Computed values

crystal	space group	system	theory	remark	result	lab value
TiV5	Cmmm	-	HSE12s	doubtful: it relaxed to a cell whose proportions differ from the given one's by over 8%	theoretical electronic band gap 0.00 eV	-
CdBiAsO5	P-1, no. 2	-	SG4	-	theoretical E_g (direct) 3.271 eV	-
YRu2Cd3	P6/mmm, no. 191	at a pressure of 15 GPa	hybrid DFT (HSE06)	-	atomic volume 17.9 Å³/atom	-
gamma-Si3N4	Fd-3m, no. 227	under uniaxial strain of -1.6% in the [110] direction	DFT (r2SCAN)	-	E_strained − E_unstrained 4.750 meV per atom; applied uniaxial stress (σ > 0 for tension) -11.21 GPa	-
YPd5Al4	P4/mmm, no. 123	under uniaxial strain of -1.5% in the [100] direction	hybrid DFT (HSE06)	-	mean density of states in a window of roughly ±0.2 eV centred on E_F 0.317 states/eV per atom	-
FeCo2InN	P4/mmm, no. 123	-	hybrid DFT (HSE06)	-	theoretical electronic band gap 0.00 eV	-
CuTlSe2	P-4m2, no. 115	-	BEEF-vdW	-	atomic volume 27.6 Å³/atom	CuTlSe2 (I-42d): volume = 24.81 Å³/atom (diffraction)
Ti4W5	P-3m1, no. 164	biaxially strained by -1% in the (10-10) plane	EAM (force field)	-	E_strained − E_unstrained 4.153 meV per atom; average in-plane stress (tensile positive) -4.038 GPa	-
CdMnSSe	Pmm2, no. 25	ferromagnetic (010) sheets with alternating magnetization	hybrid DFT (HSE06)	-	maximum local spin moment 4.414 μ_B	-
NbMnAs	P-62m, no. 189	-	DFT (PBEsol)	not the ground state; doubtful: the cell's symmetry or starting geometry may have kept it from a lower structure	incompressibility 210 GPa	-
TaSnSi4CGe5	R3	-	DFT (r2SCAN)	doubtful: it includes the strain energy of another functional's geometry	formation energy per atom 0.47 eV/atom	-
YSi3	I4/mmm, no. 139	-	DFT (PBEsol)	-	atomic volume 17.1 Å³/atom	-
Bi	I4/mmm, no. 139	-	hybrid DFT (HSE06)	-	atomic volume 30.2 Å³/atom	Bi (R-3m): volume = 35.38 Å³/atom (diffraction)
Ca2V3O8	C2/m, no. 12	biaxially strained by -0.75% in the (001) plane	DFT (PBEsol)	-	net spin moment 0.23 μB per atom	-
CdMoN2	P63mc	-0.5% uniaxial strain along [0001]	DFT (r2SCAN)	-	a-axis length 2.970 angstrom; c-axis lattice parameter 12.54 angstrom; D_calc 8.198 g/cm^3; nearest-neighbor distance averaged over all atoms 2.107 angstrom; d_min(Mo–first shell) 2.078 angstrom; longest center-to-vertex distance in the Mo coordination polyhedron 2.127 angstrom	-
Mo2S3	P21/m, no. 11	under uniaxial strain of +1.5% in the [010] direction	DFT (r2SCAN)	-	mean density of states in a window of roughly ±0.2 eV centred on E_F 0.417 states/eV per atom	-
Ni3InSnS2	R-3m	-0.75% biaxial strain in the (0001) plane	DFT (r2SCAN)	-	perpendicular strain ε_⊥ along the (0001) normal 0.504 %	-
Ni2CoCuIn8	P422, no. 89	keeping the Ni2AgCuIn8 lattice	DFT (PBEsol)	-	theoretical electronic band gap 0.00 eV	-
AlB2-type BaGa2	P6/mmm	-	DFT (PBEsol)	-	D_calc 5.517 g/cm^3; nearest-neighbor distance averaged over all atoms 2.871 angstrom; a-axis length 4.373 angstrom; c-axis lattice parameter 5.029 angstrom; ⟨d⟩ from the Ba site to its 12 NNs 3.563 angstrom	a = 4.432, c = 5.082 Å (Guinier powder XRD)
Hf4PtPd	P4/mmm, no. 123	(001) plane strained biaxially by +1.5%, remaining dimensions unchanged	MACE-MPA-0 (machine-learned potential)	-	E_strained − E_unstrained 9.364 meV per atom; average in-plane stress (tensile positive) 4.988 GPa	-
ordered NbSe0.75S1.25	Cm, no. 8	ordered Cm structure with 50% unlike-atom pairs	HSE06+D3(BJ)	doubtful: it includes the strain energy of another functional's geometry	energy difference ΔE with respect to the Cm arrangement having 58% dissimilar-atom pairs 2.625 meV per atom	-
NaCl-type PuAs	-	-	hybrid DFT (HSE06)	-	mean density of states in a window of roughly ±0.2 eV centred on E_F 1.299 states/eV per atom; electron spin polarization in an energy window around E_F 99.73 %; maximum local spin moment 4.882 μ_B	ordered moment = 0.75 μB (single crystal, for Pu, neutron diffraction)
RhCu2Al4	Cmmm	+2% biaxial strain in the (001) plane, other dimensions held	MS-PBEl	-	mean density of states in a window of roughly ±0.2 eV centred on E_F 0.243 states/eV per atom	-
ordered Sr0.5Ca0.5Cu2O2	I-4m2, no. 119	-	B1WC	-	theoretical electronic band gap 2.90 eV	-
ordered NaGaSe0.5Te1.5	Fmm2, no. 42	biaxially strained by -1.2% in the (010) plane	SevenNet-l3i5 (machine-learned potential)	-	E_strained − E_unstrained 1.329 meV per atom; average in-plane stress (tensile positive) -0.643 GPa	-
Hg5ZnS4TeSe	Pm	at 2 GPa	GAM	-	atomic volume 28.0 Å³/atom	-
CuZrF6	P21/c, no. 14	-	DFT (PBEsol)	-	atomic volume 13.9 Å³/atom	-
Ga4Al3N4As3	Imm2, no. 44	-	DFT (r2SCAN)	-	incompressibility 127 GPa	-
RhPt3	Pmmn, no. 59	-	MACE-MPA-0 (machine-learned potential)	-	incompressibility 223 GPa	-
Kr	Im-3m, no. 229	at a pressure of 1.5 GPa	MGGAC	-	theoretical electronic band gap 9.34 eV	Kr (solid, Fm-3m) at ambient pressure: band gap = 11.7 eV
Pb5Sn2Se7	Immm, no. 71	ordered Immm structure with 43% unlike-atom pairs	GFN1-xTB (tight binding)	-	lowest q = 0 optical phonon frequency ν_opt (minus sign if imaginary) 19.81 cm^-1	-
ZrNbMn2Ge2	P4mm	-	PET-OMat-S (machine-learned potential)	-	VRH shear modulus G 82.40 GPa; Young's modulus E in the Hill approximation 207.8 GPa; stiffness matrix element C11 211.0 GPa; stiffness matrix element C12 131.9 GPa; stiffness matrix element C13 86.42 GPa; stiffness matrix element C33 273.3 GPa	-